DFT results

[N12-SX] Yb2O2Te [P-3m1], at 3 GPa: effective mass of electrons = 0.38 m0
[MACE-MPA-0 (machine-learned potential)] MgAuAg [I4mm]: lowest ω_opt(Γ) (< 0 if imaginary) = 94.39 cm-1
[vdW-DF-C09] Ir3Si [I4/mcm], +4.5% biaxial strain in the (001) plane: DOS within ~0.2 eV of EF = 0.892 states/eV per atom
[LDA] GeF4 (germanium tetrafluoride) [I-43m], at 3 GPa: volume = 12.2 Å^3/atom [observed: GeF4 (I-43m) at ambient pressure: volume 16.50 Å³/atom (diffraction)]
[PBEsol] KTlRuF6 [F-43m]: net magnetization = 0.22 μ_B/atom
[PBEsol] Pd4Co4Si3Ge [Pm]: net magnetization = 0.14 μ_B/atom
[r2SCAN] HfNiAl [P-62m], -2.4% uniaxial strain along [1-100]: volume = 15.3 Å^3/atom
[PBEsol+DMFT] Sc3CoPt2 [P4/mmm], +1.5% biaxial strain in the (001) plane, other dimensions held: highest long-lived on-site d-electron moment in the paramagnetic (PM) phase = 0.547 μB, largest equal-time local magnetic moment of any d shell = 1.533 μB, quasiparticle mass renormalization = 1.547
[MACE-MPA-0 (machine-learned potential)] Cd3MgS2Te2 [Pm]: ΔHf = -0.65 eV/atom
[PET-OMat-S (machine-learned potential)] Be2Mg3Se2Te3 [R3m]: volume = 26.8 Å^3/atom
[PBEsol] 3R β-CuCNS, -0.8% uniaxial strain along [11-20] (remark: doubtful): effective mass of electrons = 1.38 m0
[HSE06] ScZr2Au3Al3 [Amm2]: ΔHf = -0.75 eV/atom